Computed values

With HSE03, we obtain for TiSiO4 [Cmmm] a theoretical smallest direct gap of 2.361 eV.

Calculations on GaIn2YO6 [R3] (uniaxial strain ε = -2% along [1-100]) with DFT (PBE) yield a theoretical band gap of 2.04 eV.

With DFT (PBEsol), we obtain for TaBiPb2O6 [P4/mmm] a formation energy of -1.58 eV/atom.

With SevenNet-l3i5 (machine-learned potential), we obtain for TiPbBa2O6 [Fm-3m] a shear modulus (Hill average) of 76.77 GPa, a Young's modulus (Hill average) of 194.1 GPa, an elastic constant C11 of 235.7 GPa, an elastic constant C12 of 88.07 GPa, an elastic constant C44 of 78.80 GPa and a Poisson's ratio (Hill average) of 0.264.

Calculations on FeRuZr3 [P63/m] with DFT (PBE) yield a largest spin moment on one atom of 0.000 μB.

With DFT (PBE), we obtain for θ-TaN (ε_biax = +1% in the (0001) plane) a volume of 11.1 Å³/atom. In experiments on unstrained TaN (P-6m2), the volume is 10.78 Å³/atom (diffraction).

Calculations on TiSiC2 [P3m1] with PET-MAD-S 1.6 (machine-learned potential) yield an elastic constant C44 of 74.39 GPa, a Poisson's ratio (Hill average) of 0.256, a longitudinal speed of sound in a polycrystal of 9.555 km/s, a transverse speed of sound in a polycrystal of 5.476 km/s and an elastic Debye temperature of 799.5 K.

With PBE+D3(BJ), we obtain for MoTaSe4 [Cm] (ε_biax = +2% in the (100) plane) a longest distance from Se to its first shell of neighbours of 2.593 Å and a strain normal to the (100) plane of -0.858 %.